| Crystal | Space group | System | Theory | Result | lab value |
|---|---|---|---|---|---|
| ZrGeSi2O8 | C2 | C2 order with 100% unlike pairs | PBEsol | lattice constant a 7.461 Å; lattice constant b 7.430 Å; lattice constant c 7.422 Å; density 2.809 g/cm³; mean distance to the nearest neighbour 1.665 Å | - |
| Ge5STe4 | #139 | at a pressure of 1.5 GPa | PBE | lattice constant a 4.150 Å; lattice constant c 29.21 Å; density 5.979 g/cm³; mean distance to the nearest neighbour 2.832 Å; mean distance from the Ge site to its 6 nearest neighbours 2.933 Å | - |
| Cd6Te5Se | #157 | (0001) plane strained biaxially by +2.4% | r²SCAN | volume 35.1 Å³/atom | - |
| ZrSi3O8 | #42 | - | HSE06@PBE | computed band gap 6.53 eV | - |
| RuHfSi | #189 | - | PET-OMat-S (machine-learned potential) | volume 15.7 Å³/atom | - |
| Co5Y | #191 | - | PBE | lattice constant a 4.912 Å; lattice constant c 3.945 Å; density 7.726 g/cm³; mean distance to the nearest neighbour 2.497 Å; shortest distance from Y to its first shell of neighbours 2.836 Å; longest distance from Y to its first shell of neighbours 3.150 Å | a = 4.941, c = 3.971 Å, density 7.69 g/cm³ (approximate) |
| SiZrO4 | #119 | (001) plane strained biaxially by -1.2% | PBE | lowest optical phonon at the zone centre (negative if imaginary) 165.7 cm⁻¹ | - |
| cubic hafnium oxide | - | - | PBE | volume 11.0 Å³/atom | volume 11.15 Å³/atom (diffraction) |
| GaInAsSb | #25 | - | PBEsol | volume 28.4 Å³/atom | - |
| cinnabar-type cadmium telluride | - | - | bond-order (force field) | volume 30.3 Å³/atom | CdTe (F-43m): volume 34.01 Å³/atom (diffraction) |
| GdLiOS | #129 | (001) plane strained biaxially by -0.5% | PBE | net moment 1.75 μB/atom | - |
| GaIn2N3 | #8 | uniaxially strained by +1.2% along [001] | PBE | energy relative to the unstrained cell 1.030 meV/atom; uniaxial stress, positive in tension 1.907 GPa | - |
| ZrSi5N8 | #6 | (010) plane strained biaxially by -1.5% | PBE | energy relative to the unstrained cell 7.699 meV/atom; mean in-plane stress, positive in tension -6.940 GPa | - |
| gamma′-trinickel aluminide | #221 | - | PBE | longitudinal speed of sound in a polycrystal 6.295 km/s; transverse speed of sound in a polycrystal 3.394 km/s; elastic Debye temperature 502.1 K | Debye temperature 462 K (from elastic constants, from measured elastic moduli) |
| Ni4SiTi3 | #6 | - | PBEsol | energy of formation -0.53 eV/atom | - |
| TiSiC2 | #156 | - | PBE | energy of formation -0.19 eV/atom | - |